compound, symmetry, system, theory, remark, cell volume per atom [Å³ per atom], measured
HfF2I2, Cmmm, uniaxial strain ε = -0.8% along [100], PBE+D3(BJ), -, 30.7, -
B6N5Sb, Amm2, -, GFN1-xTB (tight binding), -, 10.4, -
NaSrHg2, Fm-3m, -, LDA, -, 24.9, -
Zn6WO8, Fm-3m, -, PET-OMAD-S (machine-learned potential), -, 10.8, -
LaPd2Ga3, P6/mmm, +1.2% biaxial strain in the (10-10) plane, PBEsol, -, 18.2, unstrained LaPd2Ga3 (P6/mmm): volume 18.29 Å³/atom (diffraction)
K, R-3m, -, SevenNet-l3i5 (machine-learned potential), -, 75.0, "K (Im-3m): volume 72.23 Å³/atom (78 K, diffraction)"
LaAgO2, R-3m, -, PBE+SOC, -, 19.7, -
TaNb4N5, Amm2, +0.8% (001) biaxial strain, r2SCAN, -, 11.0, -
LiCS2, P21/c, -, LDA, -, 15.6, -
WTiO4, Cmmm, -, PBE, -, 11.1, -
β-Si3N4, P63/m, relaxed from P63/m, PET-MAD-S 1.6 (machine-learned potential), -, 10.4, "volume 10.40 Å³/atom (295 K, diffraction)"
Ti5Ge3, P63/mcm, -, MACE-MPA-0 (machine-learned potential), -, 16.2, volume 16.06 Å³/atom (diffraction)
Sr2ZrHfO6, Amm2, -, SevenNet-l3i5 (machine-learned potential), -, 14.5, -
WMo2ReS8, P-6m2, -1.2% (0001) biaxial strain, PBE+D3(BJ), -, 16.9, -
Ti2HfO5, Cm, -1.2% (001) biaxial strain, PBEsol, -, 11.4, -
WMoCuAl5, P4/mmm, -, SevenNet-l3i5 (machine-learned potential), -, 14.8, -
NaCl-type LaSe, -, -, LDA, -, 26.9, volume 27.65 Å³/atom (diffraction)
MoCo, R-3m, -, PBE, not the ground state, 13.3, -
Nb2MoVO8, Pm, +1% uniaxial strain along [100], MACE-MPA-0 (machine-learned potential), doubtful: it relaxed to a cell whose proportions differ from the given one's by over 8%, 12.3, -
CoCuAl2, P4/mmm, under 5 GPa pressure, SevenNet-0 (machine-learned potential), -, 12.2, -
CaHf2O5, Cmcm, +0.75% (001) biaxial strain, MACE-MPA-0 (machine-learned potential), -, 15.0, -
NbWMo5, Fmm2, uniaxial strain ε = +1.6% along [001], PBEsol, -, 15.7, -
Ca2FeSnO6, P4/mmm, -, MACE-MPA-0 (machine-learned potential), -, 12.5, -
HfW5N6, P-31m, -, MACE-MPA-0 (machine-learned potential), -, 10.3, -